Calculated properties

Sn$_{2}$PtCdO$_{6}$ (Cmmm, #65)
functional: HISS
volume per atom: 12.3 Å^3/atom

GaIn$_{3}$P$_{4}$ (Pm, #6)
functional: r²SCAN
volume per atom: 24.3 Å^3/atom

TaB$_{2}$ (tantalum diboride) (Pmmn, #59)
functional: r²SCAN
volume per atom: 10.5 Å^3/atom
measured: TaB2 (P6/mmm): volume = 8.93 Å³/atom (diffraction)

HfCoZn (Cmcm), +1.5% uniaxial strain along [100]
functional: SevenNet-l3i5 (machine-learned potential)
volume per atom: 15.2 Å^3/atom

Ba2ScO3F (P4/nmm), -1.6% uniaxial strain along [001]
functional: HSEsol
volume per atom: 16.1 Å^3/atom

Ga$_{3}$PtMg (I4mm, #107)
functional: AM05
volume per atom: 17.5 Å^3/atom

RuB (ruthenium monoboride) (P6$_{3}$/mmc, #194)
functional: r2SCAN+SOC
volume per atom: 10.1 Å^3/atom

Si$_{2}$CGe (Pmm2, #25), uniaxial strain ∥ [010]: -2.25%
functional: optPBE-vdW
volume per atom: 15.8 Å^3/atom

Mo$_{3}$Nb$_{2}$Ti (Cmm2, #35), (100) plane strained biaxially by +2.4%
functional: r²SCAN
volume per atom: 17.0 Å^3/atom

wurtzite gallium nitride (P6$_{3}$mc, #186), uniaxial strain ∥ [1-100]: +1.2%
functional: Stillinger-Weber (force field)
volume per atom: 11.5 Å^3/atom
measured: unstrained GaN (P63mc): volume = 11.52 Å³/atom (diffraction)

AuPd$_{5}$Ta$_{4}$ (Cmmm, #65)
functional: PET-OMat-S (machine-learned potential)
volume per atom: 16.4 Å^3/atom

VZrAs (Fmmm, #69)
functional: r²SCAN
volume per atom: 16.6 Å^3/atom